Computed values

Compound  Symmetry  System  Method  Remark  Result  lab value
tetragonal AgBi2O6  P42/mnm  -  GGA-PBEsol  -  volume 13.7 Å³ per atom  -
Sr7Mg4Cd13As16  P3m1  no spin  r²SCAN+rVV10  -  theoretical band gap 0.78 eV  -
triclinic Sc7In3S12  P-1  -  GGA-PBEsol  -  density 3.75 g/cm³; energy above competing phases 15 meV/atom  -
Mn7Ni8Al5  R3m  -  r²SCAN  -  magnetic moment 0.77 μB per atom  -
monoclinic Cu7MgMo3O16(SO4)  Pm  -  HSE  -  density 4.31 g/cm³; energy above competing phases 42 meV/atom  -
LiAgCuMg4In2AlS10  P1  -  r²SCAN  -  formation energy -1.18 eV per atom  -
hexagonal CaCuP  P63/mmc  -  HSE  -  theoretical band gap 0.41 eV  CaCuP (hexagonal, planar Cu-P sheets, P63/mmc): band gap = 0.9 eV (film, optical transmission and reflection)
cubic LaIn3  Pm-3m  (211) face  r²SCAN  -  work function 3.58 eV  -
monoclinic CuMn2GaO6  C2/c  -  r²SCAN+U  -  shear modulus 47 GPa; Young's modulus 121 GPa  -
cubic RuTeSe  P213  start: r²SCAN  G0W0 from r²SCAN  -  least direct gap by G0W0 from r2SCAN 0.73 eV; excess of the least direct gap over the band gap by G0W0 from r2SCAN 0.19 eV  -
orthorhombic TlNbO3 (thallium niobate)  Amm2  -  r²SCAN  -  magnetic moment 0.00 μB per atom  -
Sm2Pt3Ge5  Ibam  (021) surface  r²SCAN  -  surface energy 1.03 J/m²  -
Rh3Te8  R-3  (10-11) surface, slab: large  RPBE  -  adsorption energy of H by RPBE -0.17 eV; adsorption energy of CH3 by RPBE 0.78 eV; adsorption energy of H less that of CH3 by RPBE -0.95 eV  -
TiMo2Au  P42/mmc  (212) surface  r²SCAN  -  surface energy 2.41 J/m²  -
rhombohedral Ir3OsSb3Te2S3  R3  -  r²SCAN+rVV10  -  density 10.52 g/cm³; energy above competing phases 100 meV/atom; cohesive energy 4.88 eV/atom  -
hexagonal La5Ni2Si3  P63/m  -  r²SCAN  -  formation energy -0.65 eV per atom  -
Cu27Pb2Sn24Sb4  R-3m  -  r²SCAN  -  magnetic moment 0.00 μB per atom  -
trigonal BiSiBO5  P31  -  r²SCAN  -  magnetic moment 0.00 μB per atom  -
monoclinic Li4ZnTeO6  C2/m  -  HSE  -  theoretical band gap 4.31 eV  -
cubic CoNiBeSi  F-43m  -  BEEF-vdW  the magnetic order is undecided  magnetic moment 0.21 μB per atom  -
tetragonal FePd (iron palladium)  P4/nmm  (001) face, slab: large  RPBE  -  adsorption energy of O by RPBE 1.74 eV  -
cubic Hf3Ru4Bi  Im-3m  (110) face  RPBE  -  adsorption energy of whole N2 in RPBE -0.90 eV  -
Pd38Zn6As  Amm2  interstitial C  DFT-LDA  -  binding energy of one added C atom 0.17 eV; volume that one added C atom takes up 6.7 Å³; change of the cell's net moment with one C atom added 0.00 μB  -
Ba2Mg2Zn2B3As4N3  P-1  -  r²SCAN  -  magnetic moment 0.00 μB per atom  -